When triclinic Mg₂V₂O₇ (-2% isotropic strain within the (010) plane) is calculated with r²SCAN, the volume is 11.8 Å³/atom. In the lab, unstrained Mg2V2O7 (P-1) shows a volume of 12.13 Å³/atom (diffraction). We ran WC on NaPtPS₄ (I4/mcm, No. 140) and found that its volume is 22.5 Å³/atom.